Simulation summary

cubic boron antimonide was studied in PBEsol, where its mean atomic volume equals 18 Å3/atom.

Within AM05, rock-salt NaCl is found to have a lattice parameter a of 5.680 Å. Measurements on NaCl (Fm-3m) find a = 5.627 Å.

Within r2SCANh, rock-salt muriate of potash is found to have a mean atomic volume of 31 Å3/atom. Experimentally, it has a volume of 31.15 Å³/atom (diffraction).

Within vdW-DF2, CsCl-type RuGa is found to have a mean atomic volume of 15 Å3/atom. Measurements on it find a volume of 13.64 Å³/atom (diffraction).

K2CuIn3Se6 (space group C2/c) (on the r2SCAN+rVV10 structure) was studied in r2SCANh, where its calculated smallest direct gap equals 1.78 eV.

A15 Zr3Au was studied in r2SCAN, where its mean atomic volume equals 21 Å3/atom. When Zr3Au (Pm-3n) is measured, the volume is 20.64 Å³/atom (diffraction).

LaRh (space group Cmcm) was studied in revTPSS, where its E_form equals -0.6 eV/atom. When it is measured, the formation enthalpy is -113 kJ/mol (298 K, high temperature calorimetry).

Within BEEF-vdW, with its ensemble's spread, pyrite-type manganese ditelluride is found to have an E_form of -0.2 eV/atom. In experiments on MnTe2 (Pa-3), the formation enthalpy is -125.6 kJ/mol.

B2 TiCo was studied in revTPSS, where its Ti spin magnetic moment m_s equals 0.06 μB and its Co spin magnetic moment m_s equals 1.04 μB.

Within PBE, DyCuGe (space group P6_3mc) is found to have a lattice parameter a of 4.259 Å and a lattice parameter c of 7.279 Å. In the lab, DyCuGe (P63mc) shows a = 4.231, c = 7.179 Å (polycrystal, 300 K, powder XRD).

Within revPBE, GGG (GGG) is found to have a bulk modulus of 141 GPa. Experiment gives Gd3Ga5O12 (Ia-3d) a bulk modulus of 172 GPa (garnet, single crystal, 298 K, from single-crystal stiffnesses).

Be3Mn4Si3O12S (space group P-43n) was studied in rVV10, where its lattice parameter a equals 8.306 Å. Measurements on it find a = 8.29 Å (helvite, approximate, natural mineral).

antimony sesquioxide (space group Fd-3m) was studied in r2SCAN, corrected for spin-orbit coupling, where its E_form equals -1.4 eV/atom. As measured, Sb2O3 (Fd-3m) has a formation enthalpy of -344.3 kcal/mol for Sb4O6, or -1.493 eV/atom (senarmontite, 298 K).

rock-salt cadmium monoxide was studied in PBEsol, where its lattice parameter a equals 4.690 Å. Experiment gives it a = 4.695 Å (298 K).

C15 TaCo2 (space group Fd-3m) was studied in r2SCANh, where its Co spin magnetic moment m_s equals 1.70 μB.

Within HSE06, orthorhombic ZnSiN2 (space group Pna21) is found to have an E_form of -0.9 eV/atom.

chalcopyrite ZnGeAs2 (space group I-42d) was studied in HSE06, where its calculated smallest direct gap equals 0.98 eV. Experiment gives ZnGeAs2 (I-42d) a band gap of 1.15 eV (chalcopyrite, at Γ).

Within BEEF-vdW, trieuropium tetrasulfide (space group I-43d) is found to have a lattice parameter a of 8.682 Å. Experimentally, it has a = 8.537 Å (Th3P4 type).

Within r2SCAN, fluorite europous fluoride is found to have an E_form of -4.1 eV/atom. In experiments on it, the formation enthalpy is -1188 kJ/mol.

Within RPBE, cubic dirubidium sulfide is found to have a lattice parameter a of 8.019 Å. Experiment gives it a = 7.65 Å.

9R-barium ruthenium trioxide (space group R-3m) was studied in rev-vdW-DF2, where its E_form equals -2.0 eV/atom.

Within PBE+D3, ZrSiS (space group P4/nmm) is found to have a lattice parameter a of 3.514 Å and a lattice parameter c of 8.039 Å. In experiments on it, a = 3.546, c = 8.055 Å (tetragonal layered).

tetragonal Nb5Ge3 was studied in HSE06+D3, where its lattice parameter a equals 10.018 Å and its lattice parameter c equals 5.026 Å. When it is measured, a = 10.14, c = 5.15 Å (W5Si3 type, phase composition given as NbGe0.54).

Na2Be4(B2O5)(BO3)2 (space group P1) was studied in rev-vdW-DF2, where its E_form equals -2.6 eV/atom.